With Stillinger-Weber (force field), we obtain for Zn3S2Se [P3m1] (at 4 GPa) a volume of 20.0 Å³ per atom.
Calculations on Ru5Cu2Al7 [P4/mmm] (+1.6% biaxial strain in the (001) plane) with DFT-r2SCAN yield a volume of 13.5 Å³ per atom.
Calculations on YSc2In2N5 [R3m] (+0.8% biaxial strain in the (0001) plane) with PET-OMat-S (machine-learned potential) yield a volume of 12.9 Å³ per atom.
Calculations on ordered CdSe0.75Te0.25 [R-3m] with PET-MAD-S 1.6 (machine-learned potential) yield a volume of 24.2 Å³ per atom.
With revTPSS, we obtain for NbMoN2 (niobium molybdenum nitride) [P-3m1] a volume of 10.5 Å³ per atom.
With MS2, we obtain for TiIn intermetallic [P4/mmm] a volume of 18.6 Å³ per atom.
With DFT-PBEsol, we obtain for Hf2GeTiO8 [Pmm2] a volume of 10.4 Å³ per atom.
With DFT-r2SCAN, we obtain for monoclinic Li2SO4 (-0.75% uniaxial strain along [010]) a volume of 11.6 Å³ per atom. When unstrained Li2SO4 (P21/c) is measured, the volume is 11.70 Å³/atom (diffraction).
Calculations on KMn2F5 (potassium manganese fluoride) [Imma] with PBE+U yield a volume of 17.1 Å³ per atom.
With DFT-PBEsol, we obtain for HfSnO4 [P21/m] a volume of 11.4 Å³ per atom.
With PET-OMat-S (machine-learned potential), we obtain for ScBi2FeO6 (scandium bismuth iron oxide) [R3] (-1.2% biaxial strain in the (0001) plane) a volume of 13.3 Å³ per atom.
Calculations on ordered LiGa0.5Al0.5O2 [C2/m] (+3% biaxial strain in the (001) plane) with DFT-r2SCAN yield a volume of 8.8 Å³ per atom.
Calculations on HfCoSi (hafnium cobalt silicide) [F-43m] (-0.75% biaxial strain in the (110) plane) with DFT-PBEsol yield a volume of 15.5 Å³ per atom.
Calculations on LaBi2RuO6 (lanthanum bismuth ruthenium oxide) [R3] with PET-OMat-S (machine-learned potential) yield a volume of 15.4 Å³ per atom.
Calculations on Ag3In4Sn [Pm] (+1% uniaxial strain along [001]) with DFT (LDA) yield a volume of 21.7 Å³ per atom.
Calculations on ordered Ge0.75Si0.25 [R-3m] (+1% biaxial strain in the (0001) plane) with DFT-PBE yield a volume of 23.3 Å³ per atom.